DFT results

formula; space group; functional; result; measured
L12 PtAu3; Pm-3m; DFT-PBEsol; "orientationally averaged unscreened plasma frequency 6.815 eV; ρ0λ averaged over transport directions 9.806 10⁻¹⁶ Ω m²"; -
fcc In; -; DFT-PBEsol; "orientationally averaged unscreened plasma frequency 10.81 eV; ρ0λ averaged over transport directions 6.755 10⁻¹⁶ Ω m²"; In (I4/mmm): plasma energy 10.9 eV (unrestricted Drude plus two-Lorentz fit)
RuIr; P4/mmm, no. 123; r²SCAN+rVV10; "orientationally averaged unscreened plasma frequency 10.08 eV; in-plane Drude plasma frequency 10.12 eV; Drude plasma energy ħω_p along the c axis 10.01 eV; ρ0λ averaged over transport directions 3.945 10⁻¹⁶ Ω m²; basal-plane ρλ 3.905 10⁻¹⁶ Ω m²; ρ × λ parallel to the c axis 4.026 10⁻¹⁶ Ω m²"; -
Pd; Fm-3m, no. 225; DFT-r2SCAN; "orientationally averaged unscreened plasma frequency 7.281 eV; ρ0λ averaged over transport directions 4.468 10⁻¹⁶ Ω m²"; plasma energy 5.67 eV (from infrared Drude fit, optical)
L12 Pd3Pt; -; DFT-PBEsol; "orientationally averaged unscreened plasma frequency 7.302 eV; ρ0λ averaged over transport directions 4.167 10⁻¹⁶ Ω m²; enthalpy of mixing ΔH_mix with respect to pure Fm-3m palladium and Fm-3m platinum -22.41 meV per atom"; -
L10 CuPd; P4/mmm; DFT-PBEsol; "orientationally averaged unscreened plasma frequency 5.942 eV; in-plane Drude plasma frequency 5.968 eV; Drude plasma energy ħω_p along the c axis 5.890 eV; ρ0λ averaged over transport directions 8.739 10⁻¹⁶ Ω m²; basal-plane ρλ 8.642 10⁻¹⁶ Ω m²; ρ × λ parallel to the c axis 8.939 10⁻¹⁶ Ω m²"; -
Ru2RhAl3; P-3m1, no. 164; DFT-PBE; "orientationally averaged unscreened plasma frequency 5.590 eV; in-plane Drude plasma frequency 5.656 eV; Drude plasma energy ħω_p along the c axis 5.456 eV; ρ0λ averaged over transport directions 10.23 10⁻¹⁶ Ω m²; basal-plane ρλ 10.52 10⁻¹⁶ Ω m²; ρ × λ parallel to the c axis 9.689 10⁻¹⁶ Ω m²"; -